DFT results

With r2SCAN+rVV10, we obtain for C$_{15}$H$_{13}$ClN$_2$O$_3$ [No. 2] a volume of 10 Å³ per atom.
With r2SCAN+rVV10, we obtain for NpTe$_4$Tl$_4$ [No. 12] a volume of 35 Å³ per atom.
Calculations on SrY3Se4 [Cmmm] with r2SCAN+rVV10 yield a volume of 25 Å³ per atom.
With r²SCAN, we obtain for Ni$_2$Sn$_2$Sr [No. 129] a volume of 21 Å³ per atom.
Calculations on Co$_3$Pt [No. 25] with r²SCAN yield a volume of 12 Å³ per atom.
With r²SCAN, we obtain for Au$_2$Ca$_2$In [No. 71] a volume of 25 Å³ per atom.
With r²SCAN, we obtain for Au4SnGe [P-1] a volume of 20 Å³ per atom.
With r²SCAN, we obtain for Ir$_3$O$_{12}$PaRb$_2$ [No. 166] a volume of 16 Å³ per atom.
With r²SCAN, we obtain for In$_3$Mg$_2$Sr$_3$ [No. 63] a volume of 32 Å³ per atom.
With r²SCAN, we obtain for Ba$_2$O$_4$PtRb [No. 139] a volume of 18 Å³ per atom.
Calculations on As$_2$Ba$_2$Se$_5$ [No. 46] with r2SCAN+rVV10 yield a volume of 31 Å³ per atom. Experiment gives As2Ba2Se5 (P21) a volume of 29.21 Å³/atom (293 K, diffraction).
Calculations on In$_2$La$_2$Pd$_3$Pt [No. 156] with r²SCAN yield a volume of 22 Å³ per atom.